Calculated properties

1. TlPrTe2 [R-3m]: r2SCAN+rVV10 calculated density 6.86 g/cc, decomposition energy (negative if stable) -23 meV/atom [measured: density 6.76 g/cm³ (α-NaFeO2 type, X-ray density)]
2. Ag18FeN6Se5O18 [P3], (10-12) surface: r2SCAN (remark: may be polar) surface energy per unit area 0.57 J m⁻²
3. Ba3Au4Sb4 [No. 71]: r2SCAN+rVV10 net spin moment 0.00 μ_B/atom
4. LiSn4Te5 [I4/mmm]: r2SCAN+rVV10 shear modulus 19 GPa, tensile modulus 50 GPa
5. La9Ni5O19 [No. 42], native O interstitial: r2SCAN+U O–host binding energy for a single guest atom 1.00 eV, ΔV on adding one O atom -7.7 Å^3, O-induced change in net cell magnetic moment (one atom added) 2 μB, absolute value of the volume change upon addition of a single oxygen atom 7.67 Å^3
6. LaIr3Ge2 [Imma]: r2SCAN, from the Fermi surface mean plasma energy ħω_p 3.14 eV
7. BaPd2Zn3 [Cmcm]: r2SCAN+rVV10 incompressibility 80 GPa
8. A15 Nb3Ga [No. 223], compare: mixture: LDA LDA equilibrium volume 16.41 Å^3/atom, LDA-calculated formation enthalpy ΔH_f at 0 K -0.209 eV per atom [measured: volume 17.21 Å³/atom (diffraction)]
9. In2GeSe [I-42d]: r2SCAN average volume per atom 29.6 Å^3/atom
10. Ca5LaPd6 [Cmmm]: r2SCAN calculated density 6.11 g/cc, decomposition energy (negative if stable) 12 meV/atom, energy of cohesion 3.94 eV per atom, electronic density of states at the Fermi level N(E_F) 0.27 per eV per atom
11. ZrNbNi6 [P-6m2], species: N2: r2SCAN negative of the reaction energy for N2 uptake 4.43 eV per molecule, first-step gravimetric N2 capacity 1.0 %
12. Zr3CAs [Cmcm], (011) surface: r2SCAN surface energy per unit area 1.87 J m⁻²
13. Rb3PSe4 [No. 217]: rev-vdW-DF2 theoretical bandgap 1.70 eV
14. Ti3GeO8 [No. 21]: HSEsol E_f -2.90 eV per atom
15. Rb2Ca2(SO4)3 langbeinite: r2SCAN calculated density 3.00 g/cc, decomposition energy (negative if stable) 2 meV/atom, energy of cohesion 4.82 eV per atom
16. GeS3 [No. 11]: HSE06 theoretical direct gap E_g^dir 1.23 eV, theoretical band gap including spin-orbit coupling 1.18 eV [measured: GeS3 (amorphous): optical gap 2.73 eV]